Cs1 F6 In1 Pb2 (R3) by PBEsol → atomic volume 20.4 Å^3/atom
tantalum pentoxide (Ta2O5) (Pmm2), +1.6% uniaxial deformation along [010] by PBE → maximum distance from O to its first-shell neighbors 2.150 Å, mean transverse strain ε_trans -0.239 %
Cu3Au-type TaIr3 by PBE → D(E) averaged from about 0.2 eV below to about 0.2 eV above EF 0.379 states/eV per atom, average Fermi velocity 5.911 10⁵ m/s, Voigt–Reuss–Hill shear modulus 203.5 GPa, modulus of elasticity (Hill average) 506.4 GPa, elastic stiffness constant C11 522.0 GPa, elastic stiffness constant C12 234.2 GPa
Mo1 Nb1 S2 Se2 (P3m1) by GFN1-xTB (tight binding) → atomic volume 17.9 Å^3/atom
AgCuMn2As2 (Pm), -1.5% uniaxial strain along [100] by PBE → atomic volume 16.0 Å^3/atom
rhombohedral barium titanate by rSCAN → atomic volume 13.1 Å^3/atom [experimental value: volume = 12.83 Å³/atom (diffraction)]
Ag1 As2 (Pnnm) by PBE → ΔEf 0.15 eV atom⁻¹
CoF2 (P42/mnm), -1.6% biaxial strain in the (001) plane by HSE03 → net magnetization 1.00 μB per atom
chromium diantimonide (CrSb2) (Pnn2), -2.4% uniaxial deformation along [010] by CHGNet 0.3.0 (machine-learned potential) → atomic volume 22.6 Å^3/atom [experimental value: unstrained CrSb2 (Pnnm): volume = 22.59 Å³/atom (diffraction)]
La1 P1 Te3 (P21/m) by MACE-MPA-0 (machine-learned potential) (remark: doubtful: it relaxed to a cell whose proportions differ from the given one's by over 8%; without LO-TO splitting) → top zone-centre optical mode 269 cm-1
Ag1 Cs2 F6 K1 (Fm-3m) by WC → D(E) averaged from about 0.2 eV below to about 0.2 eV above EF 1.034 states/eV per atom
cubic strontium titanate by PBEsol → atomic volume 11.9 Å^3/atom [experimental value: volume = 11.91 Å³/atom (diffraction)]